First-principles data

Compound & Symmetry & Case & Method & Remark & Result & experiment \\
\hline
C2H8MnN2O4Te2 & P21/c & at 8 GPa & hybrid DFT (HSE06) & - & mean electron mass 0.64 electron masses & - \\
Cs4BiPO5 & Cm, no. 8 & - & DFT (PBEsol) & - & transverse speed of sound in a polycrystal 1.329 km/s; elastic Debye temperature 150.6 K & - \\
SrZrTi2O7 & C2, no. 5 & - & rigid-ion Morse (force field) & - & bulk modulus 118 GPa & - \\
Ni2Cu3 & Immm, no. 71 & - & rev-vdW-DF2 & - & net moment 0.06 μB per atom & - \\
Ru & - & (0001) biaxial strain, ε∥ = +1.6%, ε⊥ = 0 & DFT (r2SCAN) & - & lowest optical phonon at the zone centre (negative if imaginary) 193.1 cm⁻¹ & - \\
Co2NiCu2 & R-3m, no. 166 & - & DFT (r2SCAN) & - & density of states within about 0.2 eV of the Fermi level 0.751 states/eV per atom; spin polarisation near the Fermi level -63.31 %; largest spin moment on one atom 1.861 μB & - \\
Fe4CoSn2 & R-3m, no. 166 & external pressure of 12 GPa & LAK & - & net moment 1.66 μB per atom & - \\
Fe2CoPd3Ni2 & R3m, no. 160 & external pressure of 6 GPa & DFT (r2SCAN) & - & net moment 1.27 μB per atom & - \\
HgMg4Se2Te3 & R3m, no. 160 & +1.6% [11-20] uniaxial strain & evGW0@r2SCAN & - & calculated band gap 1.80 eV & - \\
Ti2InSi & P4/mmm, no. 123 & lattice parameters set to Ti2InGa values & PET-OMAD-S (machine-learned potential) & - & shear modulus (Hill average) 38.49 GPa; Young's modulus (Hill average) 102.6 GPa; elastic constant C11 191.9 GPa; elastic constant C12 53.97 GPa; elastic constant C13 59.80 GPa; elastic constant C33 189.2 GPa & - \\
Cu2HfP2 & P-3m1, no. 164 & (0001) biaxial strain, ε = -1.5% & DFT (PBEsol) & - & density of states within about 0.2 eV of the Fermi level 0.140 states/eV per atom; energy relative to the unstrained cell 5.958 meV/atom; mean in-plane stress, positive in tension -4.348 GPa & - \\
CuAl3P2S2 & P-4m2, no. 115 & - & DFT (PBEsol) & - & elastic constant C13 70.27 GPa; elastic constant C33 119.7 GPa; elastic constant C44 49.92 GPa; Poisson's ratio (Hill average) 0.307; longitudinal speed of sound in a polycrystal 6.943 km/s; transverse speed of sound in a polycrystal 3.660 km/s & - \\
Co5Pd2Ni5 & C2/m, no. 12 & (010) biaxial strain, ε = -3% & DFT (PBEsol) & - & net moment 1.02 μB per atom & - \\
RePt3 & P63/mmc, no. 194 & - & hybrid DFT (HSE06) & - & energy of formation 0.02 eV per atom & - \\
Cr3Cu7 & C2/m, no. 12 & - & hybrid DFT (HSE06) & not the ground state & net moment 0.46 μB per atom & - \\
RbBrCl2 & R-3m, no. 166 & - & PET-OMAD-S (machine-learned potential) & - & lowest optical phonon at the zone centre (negative if imaginary) 52.32 cm⁻¹ & - \\
ZrNbSnS6 & Cm & - & r2SCAN+D3(BJ) & - & mean distance from the Nb site to its 6 nearest neighbours 2.485 Å & - \\
CuAlTe2 & Pmn21, no. 31 & - & B1WC & - & volume 26.9 Å³ per atom & - \\
BaSrTl4S4 & P2/m, no. 10 & - & DFT (r2SCAN) & - & hole mass (harmonic mean over directions) 0.371 m_e & - \\
YSc2Ga2N5 & R3m & on the lattice of YSc2In2N5 & LAK & - & hole mass (harmonic mean over directions) 0.674 m_e & - \\
MgCd2Sc6Pb3 & C2/m, no. 12 & - & DFT (r2SCAN) & - & mean distance from the Pb site to its first shell of neighbours 3.299 Å & - \\
Y5Ga3N8 & C222 & on the lattice of Sc5Ga3N8 & hybrid DFT (HSE06) & - & calculated smallest direct gap 1.854 eV; median energy of the optical transitions 7.718 eV & - \\
YNiO2 & P4/mmm, no. 123 & lattice parameters set to LaNiO2 values & DFT (LDA) & doubtful & largest spin moment on one atom 0.000 μB & - \\
γ-TiAl & P4/mmm & +1% uniaxial strain along [001] & DFT (PBEsol) & - & volume 15.8 Å³ per atom & - \\
PdAg2Se & Cmcm & -0.75% biaxial strain in the (001) plane & DFT (r2SCAN) & - & density of states within about 0.2 eV of the Fermi level 0.120 states/eV per atom; energy relative to the unstrained cell 0.707 meV/atom; mean in-plane stress, positive in tension -0.819 GPa & - \\
ordered InAs0.75Sb0.25 & R3m, no. 160 & - & r2SCAN+rVV10 & - & calculated band gap 0.00 eV & - \\
Cd2SnPbP3Bi & P1, no. 1 & - & MACE-MPA-0 (machine-learned potential) & - & bulk modulus 35 GPa & - \\
NaLi2LaBi2 & P-3m1, no. 164 & - & optB86b-vdW & - & elastic constant C33 61.80 GPa; elastic constant C44 31.06 GPa; Poisson's ratio (Hill average) 0.189; longitudinal speed of sound in a polycrystal 3.420 km/s; transverse speed of sound in a polycrystal 2.119 km/s; elastic Debye temperature 235.7 K & - \\
Cd2Hg3S4Se & Imm2, no. 44 & - & MACE-MPA-0 (machine-learned potential) & - & shear modulus (Hill average) 14.16 GPa; Young's modulus (Hill average) 38.60 GPa; Poisson's ratio (Hill average) 0.362; longitudinal speed of sound in a polycrystal 3.246 km/s; transverse speed of sound in a polycrystal 1.508 km/s; elastic Debye temperature 167.4 K & - \\
Mo3Cr2 & P4/mmm, no. 123 & - & PET-OMat-S (machine-learned potential) & - & volume 14.2 Å³ per atom & - \\
La2PdNiPb2 & P-6m2 & - & hybrid DFT (HSE06) & without LO-TO splitting & top optical phonon 156 cm⁻¹ & - \\
SrSnO3 & Imma, no. 74 & +1.2% [010] uniaxial strain & hybrid DFT (HSE06) & - & volume 13.3 Å³ per atom & unstrained SrSnO3 (Pnma): volume = 13.07 Å³/atom (diffraction) \\